With DFT (r2SCAN), we obtain for antiperovskite RhFe3N a volume of 11 Å³ per atom.
Calculations on trigonal TiHfSe4 (space group P-3m1) with r2SCAN+rVV10 yield a volume of 24 Å³ per atom.
Calculations on orthorhombic UO2Br2 (uranyl dibromide) (space group Pnma) with DFT (r2SCAN) yield a volume of 24 Å³ per atom.
With hybrid DFT (HSE06), we obtain for monoclinic TaBiBa2O6 (space group C2/m) a volume of 16 Å³ per atom.
Calculations on β-ruthenium tetraphosphide with DFT (r2SCAN) yield a volume of 16 Å³ per atom. In experiments on it, the volume is 15.44 Å³/atom (diffraction).
With r2SCAN+rVV10, we obtain for orthorhombic Sr2RaCl6 (space group Immm) a volume of 30 Å³ per atom.
Calculations on tetragonal BiSr2KTe4 (space group P4/mmm) with DFT (r2SCAN) yield a volume of 37 Å³ per atom.
With DFT (r2SCAN), we obtain for orthorhombic TaTiLaO6 (space group Pna21) a volume of 13 Å³ per atom.
Calculations on triclinic Hf2SbO6 (space group P-1) with DFT (r2SCAN) yield a volume of 13 Å³ per atom.
Calculations on tetragonal Ir5MnSc2B2 (space group P4/mbm) with DFT (r2SCAN) yield a volume of 13 Å³ per atom.
Calculations on hexagonal TaLiS2 (space group P-6m2) with DFT (r2SCAN) yield a volume of 16 Å³ per atom.
With r2SCAN+U, we obtain for rhombohedral BaPtB2O6 (space group R-3) (non-spin-polarized) a volume of 13 Å³ per atom.
Calculations on monoclinic Pd3Ni3Te4 (space group Cm) with DFT (r2SCAN) yield a volume of 18 Å³ per atom.
With DFT (PBE), we obtain for monoclinic Ag3TlTe2 (space group C2/m) a volume of 28 Å³ per atom.
Calculations on tetragonal Al2RaSe4 (space group I422) with HSEsol yield a volume of 29 Å³ per atom.
Calculations on rhombohedral TiHf2N4 (space group R3m) with DFT (r2SCAN) yield a volume of 12 Å³ per atom.
With DFT (PBE), we obtain for trigonal TlCs2I3 (space group P-3m1) a volume of 55 Å³ per atom.
Calculations on monoclinic yttrium nickelate with hybrid DFT (HSE06) yield a volume of 11 Å³ per atom.
With DFT (r2SCAN), we obtain for PrPaO4 (space group I41/amd) a volume of 14 Å³ per atom.
With DFT (r2SCAN), we obtain for monoclinic NbLiNa2O4 (space group Pc) a volume of 14 Å³ per atom.
Calculations on tetragonal RuMnO4 (space group I41md) with DFT (r2SCAN) yield a volume of 10 Å³ per atom.
With r2SCAN+U, we obtain for orthorhombic FeCsO2 (space group P212121) a volume of 19 Å³ per atom.
Calculations on trigonal TlLiO (space group P3m1) with DFT (r2SCAN) yield a volume of 16 Å³ per atom.
With r2SCAN+U, we obtain for KCrF4 (space group P4/mbm) a volume of 14 Å³ per atom.